How well do first-principles methods describe Li2PtGa (F-43m)?

Lattice constant a: calculated: PBE 6.085 Å; PBEsol 5.99 Å; r2SCAN 6.015 Å | experiment: 6.069 Å (diffraction)
Volume: calculated: optB88-vdW 14.06 Å³/atom; MACE-MPA-0 (machine-learned potential) 14.04 Å³/atom; PBE 13.98 Å³/atom; SevenNet-0 (machine-learned potential) 14.09 Å³/atom; r2SCAN 13.59 Å³/atom; LDA 13.09 Å³/atom; PET-OMAD-S (machine-learned potential) 13.42 Å³/atom; vdW-DF2 15.12 Å³/atom; SevenNet-l3i5 (machine-learned potential) 13.96 Å³/atom; MS2 13.51 Å³/atom; AM05 13.43 Å³/atom; LAK 14.04 Å³/atom; HSE06 13.64 Å³/atom; PBEsol 13.59 Å³/atom | experiment: 13.97 Å³/atom (diffraction)